Simulation summary

1. hexagonal close-packed Al, (101̄0)-oriented surface, 4.9 Å film: r2SCAN computed energy band gap 0.00 eV; vs observed: bulk Al (Fm-3m): band gap 0 eV (a metal, no gap)
2. wurtzite GaP: HSE06@PBE computed energy band gap 2.03 eV; vs observed: GaP (P63mc): band gap 2.19 eV (nanostructure, film, 10 K, photoluminescence excitation)
3. F₂Zn, (001)-cut slab, about 8 Å thick: LDA computed energy band gap 3.43 eV
4. LuRu₂Si₂ (I4/mmm), (100)-oriented surface, 6.2 Å film: PBE computed energy band gap 0.00 eV
5. BrSbSn₂ (P6̄m2), (112̄0)-oriented surface, 4.3 Å film: HSE06 computed energy band gap 0.75 eV
6. 4H-SiC (P63mc), (10-10) surface, 5.4 Å film, hydrogen-capped: PBEsol computed energy band gap 3.16 eV; vs observed: bulk SiC (4H, P63mc): band gap 3.28 eV (300 K)
7. YTeF (P4/nmm), (100) surface, 10.1 Å film: PBE0@PBE computed energy band gap 2.45 eV
8. Al₃B₅GaN₁₂Sc₃ (P31m): optB86b-vdW computed energy band gap 2.17 eV
9. AuPt (R3̄m): LDA computed energy band gap 0.00 eV; vs observed: Au0.5Pt0.5 (alloy): band gap 0 eV (metallic, no gap)
10. graphite (C) (P6₃/mmc), two-dimensional structure, 5 layers: r2SCAN computed energy band gap 0.00 eV; vs observed: C (P63/mmc): band gap 0.0 eV (film, 1 layer, electrical transport in field-effect transistors)
11. ordered SnS₁.₅Te₀.₅ (Imm2), (110)-oriented surface, 10.9 Å film: PBEsol (remark: doubtful: the gap is so narrow that the bands may be crossed or inverted) computed energy band gap 0.12 eV
12. MgCdZn2O4 (P3m1), (11-20) surface, 8.3 Å film: PBE+D3 computed energy band gap 1.45 eV